{"compound": "C12H24N2Se2", "space_group": "P-1", "method": "HSE06+D3", "computed minimum direct band gap [eV]": 2.577}
{"compound": "ReB2", "space_group": "P63/mmc, hexagonal", "method": "PET-OMAD-S (machine-learned potential)", "single-crystal elastic constant C44 [GPa]": 75.75, "isotropic Poisson ratio (VRH)": 0.316, "vL (polycrystal) [km s⁻¹]": 6.207, "isotropic aggregate VS [km s⁻¹]": 3.220, "Debye temperature (elastic) [K]": 518.8, "measured": "ReB2 (hexagonal ReB2 type, P63/mmc): Poisson's ratio 0.21 (295 K, resonant ultrasound spectroscopy), Debye temperature 731 K (295 K, from elastic constants, resonant ultrasound spectroscopy)"}
{"compound": "FeNO4", "space_group": "C2, monoclinic", "method": "hybrid DFT (HSE06)", "maximum local spin moment [μB]": 4.147}
{"compound": "Y6PbGe3Si4", "space_group": "P1, triclinic", "system": "-3% biaxial strain in the (001) plane", "method": "mBEEF", "DOS within ~0.4 eV of EF [states/eV per atom]": 0.390}
{"compound": "Lu3IrO6", "space_group": "R-3, rhombohedral", "method": "DFT (PBEsol)", "remark": "doubtful", "harmonic mean of the directional hole effective masses [mₑ]": 2.352}
{"compound": "SrPbGe2O6", "space_group": "Fm-3m, cubic", "method": "MACE-MPA-0 (machine-learned potential)", "atomic volume [A^3/atom]": 12}
{"compound": "In3Al3P5Sb", "space_group": "P3m1, trigonal", "system": "-3% biaxial strain in the (10-10) plane", "method": "DFT (r2SCAN)", "computed bandgap energy [eV]": 0.0}
{"compound": "TiMoSi6C8", "space_group": "R3m", "system": "at 10 GPa", "method": "GFN1-xTB (tight binding)", "DOS within ~0.4 eV of EF [states/eV per atom]": 0.369}
{"compound": "PdCoNiAuIn6", "space_group": "Pm", "system": "+3% biaxial strain in the (001) plane", "method": "DFT (r2SCAN)", "remark": "doubtful", "E_strain [meV per atom]": 17.71}
{"compound": "HfPt2S6", "space_group": "C2/m", "method": "r²SCAN+rVV10", "density [g/cm³]": 6.970, "average nearest-neighbor distance [angstrom]": 2.411, "cell length a [angstrom]": 13.16, "unit-cell parameter b [angstrom]": 3.573, "cell parameter along the c axis [angstrom]": 7.982, "lattice angle β of the conventional cell [°]": 105.0}
{"compound": "La4SnPbO10", "space_group": "P2/m, monoclinic", "system": "+4.5% uniaxial strain along [010]", "method": "r²SCAN+rVV10", "computed minimum direct band gap [eV]": 1.489}
{"compound": "ordered Sn0.125Si0.875", "space_group": "R-3m, rhombohedral", "method": "WC", "atomic volume [A^3/atom]": 22}
{"compound": "RbCoO6Br", "space_group": "P312, trigonal", "method": "DFT (PBEsol)", "remark": "without LO-TO splitting", "top zone-centre optical mode [cm-1]": 687}
{"compound": "BaMg2Au2", "space_group": "I4/mmm, tetragonal", "system": "+0.75% uniaxial strain along [001]", "method": "hybrid DFT (HSE06)", "DOS within ~0.2 eV of EF [states/eV per atom]": 0.370}
{"compound": "CaNi2As2", "space_group": "P4/nmm", "method": "PBEsol+DMFT", "maximum long-time d-shell magnetic moment in the paramagnetic phase [μB]": 0.104, "largest instantaneous d-shell moment m_inst [μB]": 0.982, "quasiparticle mass renormalisation": 1.312}
{"compound": "Ta2MoPd9", "space_group": "P4/mmm, tetragonal", "system": "+3.6% biaxial strain in the (001) plane, other dimensions held", "method": "DFT (r2SCAN)", "net magnetic moment μ [μ_B/atom]": 0.4}
{"compound": "Ti4MoIr3", "space_group": "I4/mmm", "method": "MS1", "heat of formation [eV per atom]": -0.8}
{"compound": "InB7P6As2", "space_group": "P3m1, trigonal", "system": "-1.6% biaxial strain in the (0001) plane", "method": "HSE06+D3(BJ)", "DOS within ~0.4 eV of EF [states/eV per atom]": 0.068}
{"compound": "B2 TiIr", "system": "at 4 GPa", "method": "DFT (r2SCAN)", "remark": "doubtful", "Fermi-surface average of vF [10⁵ m/s]": 2.968}
{"compound": "Be4Zn2Se5Te", "space_group": "P3m1", "method": "TASK", "computed bandgap energy [eV]": 3.2}
{"compound": "Al2NP", "space_group": "Pmn21", "method": "DFT (PBEsol)", "Debye temperature (elastic) [K]": 584.3}
{"compound": "BiNS2F6", "space_group": "Cmmm, orthorhombic", "system": "+1.5% shear strain between [100] and [010]", "method": "revPBE0", "computed minimum direct band gap [eV]": 3.686}
{"compound": "HfZr2N", "space_group": "Immm, orthorhombic", "system": "+1.5% biaxial strain in the (001) plane", "method": "DFT (r2SCAN)", "computed bandgap energy [eV]": 0.0}
{"compound": "AgCrP2S6", "space_group": "P2/c, monoclinic", "system": "+1.2% uniaxial strain along [001]", "method": "r²SCAN+rVV10", "remark": "not the ground state", "effective mass of electrons [mₑ]": 1.52}